1. CrFe2B12 (chromium iron boride) (space group Pnnm): DFT-r2SCAN mean atomic volume 7.2 Å³ per atom
2. titanium niobate (space group P1): DFT-HSE06 calculated direct band gap 3.71 eV, calculated band gap with SOC 3.70 eV, density ρ 4.35 g/cm3, decomposition energy ΔEd (compound minus competing phases) 4 meV per atom [experiment: TiNb2O7 (monoclinic, C2/m): density 4.34 g/cm³]
3. Ge2SeS (space group R3m), temperature: 600, bands: hse06, carriers: holes, doping: 19: strained cells' levels (r²SCAN, without spin-orbit coupling) hole deformation potential Ξh 4.9 eV
4. SrIn2O4 (space group Fd-3m), bands: hse06, direction: fastest, kelvin: 300, field: 300, length: 50: ensemble Monte Carlo (on r²SCAN's valleys corrected by HSE06) electron drift velocity vd at E = 300 kV/cm 2.07 10⁷ cm/s, average energy per electron in an electric field of 300 kV/cm 0.343 eV, average electron velocity over the first 50 nm at 300 kV/cm 1.87 10⁷ cm/s, Monte Carlo electron mobility along the field 220 cm2/V·s
5. silver(I) tellurite (space group P21/c): DFT-r2SCAN magnetization M 0.00 μ_B/atom
6. Eu-Ag-Zn-In compound Eu2Ag6Zn3In8 (space group R-3m): DFT-r2SCAN highest magnetic moment on any atom 6.90 μB, volume magnetization μ0M 0.00 T, magnitude of the spin polarisation P at the Fermi energy 0.00 %, energy by which FM order is favored over the best competing order -5 meV per magnetic atom
7. Sc3C2 (scandium carbide) (space group P-3m1): r²SCAN+D4 formation energy per atom -0.61 eV/atom
8. Al3Te5 (aluminum telluride) (space group P21), (021) slab: DFT-r2SCAN (remark: may be polar) surface energy γ 0.26 J/m²
9. Tl2Hg4AlCl9 (thallium mercury aluminum chloride) (space group P1): HSEsol, of the electrons alone, at long wavelengths birefringence Δn 0.211, refractive index n 1.858
10. monoclinic copper(II) niobate: r²SCAN+U frequency of the softest optical mode at the Brillouin-zone center 57 cm-1
11. Cu-Hg compound CuHg (space group Pm-3m): r²SCAN+rVV10 bulk modulus B 117 GPa
12. Ti2B2C (space group P63/mmc): DFT-PBEsol density ρ 4.77 g/cm3, decomposition energy ΔEd (compound minus competing phases) 6 meV per atom, N(EF) 0.10 per eV per atom
13. Na2SnS3 (space group C2/m): r²SCAN+rVV10 electron DOS mass 1.82 m_e, hole density-of-states effective mass 5.50 m_e, smallest splitting between the lowest and next conduction bands near the conduction band minimum 0.24 eV, smallest principal value of the conduction-band effective mass tensor 0.76 m_e, electron effective mass in the heaviest direction 1.27 m_e, splitting between the spin-up and spin-down conduction band minima 0.00 eV
14. ScHfIrPtSb2 (space group R3m): r²SCAN+rVV10 shear modulus μ 70 GPa, elastic modulus 182 GPa
15. Sr4TiTa3O12 (strontium titanium tantalum oxide) (space group P4/mmm), double counting: following, kelvin: 600: r²SCAN+DMFT at 600 K smaller of the magnetic-ion shares of the valence and conduction band edge states in DMFT, taken as 0 when no gap exists or a wide band sets it 0.00 %
16. Ag-Sn compound Ag3Sn (space group Pm-3m): DFT-r2SCAN ρ(300 K) for 8 nm × 8 nm wire from r2SCAN 17.8 μΩ cm
17. Zn4Ga2As3I5 (010) surface (space group Pmm2), terminated at a different atomic plane: DFT-r2SCAN (remark: may be polar) surface energy γ 0.51 J/m²
18. KLa5Ti5O18 (potassium lanthanum titanium oxide) (space group R3): DFT-PBEsol density ρ 6.03 g/cm3
19. KOH (space group Cmc21): r²SCAN+rVV10 shear modulus μ 14 GPa, elastic modulus 38 GPa
20. Ni3SiO6 (space group R3): r²SCAN+U stabilization energy of the lowest collinear or noncollinear state relative to the ferromagnet 0.0 meV per magnetic atom
21. Sc2OS (space group P-3m1): DFT-r2SCAN formation energy per atom -2.59 eV/atom
22. lithium metatitanate (space group Imm2): r²SCAN+U mean atomic volume 8.6 Å³ per atom [experiment: Li2TiO3 (C2/c): volume 8.86 Å³/atom (diffraction)]
23. MgNi4O8 (magnesium nickel oxide) (space group R-3m): r²SCAN+U (remark: without scattering by spins) κL along a at 300 K (BTE, r2SCAN+U) 44.46 W/(m K), lattice thermal conductivity along the b axis at 300 K (BTE, r2SCAN+U) 44.46 W/(m K), lattice thermal conductivity along the c axis at 300 K (BTE, r2SCAN+U) 9.68 W/(m K), lattice thermal conductivity along the most conductive direction at 300 K (BTE, r2SCAN+U) 44.46 W/(m K), r2SCAN+U BTE mean phonon thermal conductivity at 300 K neglecting phonon-isotope scattering 34.19 W/(m K)
24. NbVTe2Cl6O2F8 (space group Cm): DFT-HSE06 calculated band gap with SOC 4.13 eV
25. KGaTe2 (potassium gallium telluride) (space group I4/mcm): DFT-r2SCAN density ρ 4.63 g/cm3, decomposition energy ΔEd (compound minus competing phases) -38 meV per atom, atomization energy per atom 2.90 eV/atom
26. In-Pb-Sn compound In8Pb2Sn (space group P-3m1): DFT-r2SCAN magnetization M 0.00 μ_B/atom
27. CsRb3Ba4Fe2Nb6O24 (space group R3m): r²SCAN+U magnetization M 0.00 μ_B/atom
28. Ti-Ni-Pt compound TiNiPt2 (space group P4/mmm), wavelength: 633, thickness: 10: DFT-r2SCAN yellowness (b*) -4, C* 4, planar-surface αs 38 %, T_vis (daylight, 10 nm thick film) 8 %, width of the photon-energy range with indefinite permittivity 0.00 eV, polarization-dependent reflectance difference (633 nm) 1 points
29. triiron tetraoxide (space group Imma): r²SCAN+U density ρ 5.11 g/cm3 [experiment: Fe3O4 (cubic, Fd-3m): density 5180 kg/m³ (293 K)]
30. TiVH3 (titanium vanadium hydride) (space group R3m): DFT-r2SCAN highest magnetic moment on any atom 0.98 μB, volume magnetization μ0M 0.00 T, magnitude of the spin polarisation P at the Fermi energy 0.00 %, energy by which FM order is favored over the best competing order -61 meV per magnetic atom
31. dicalcium stannate (space group Pbca): DFT-r2SCAN shear modulus μ 60 GPa, elastic modulus 156 GPa
32. FeVO3 (iron vanadium oxide) (space group R-3): r²SCAN+U density ρ 5.07 g/cm3, decomposition energy ΔEd (compound minus competing phases) -1 meV per atom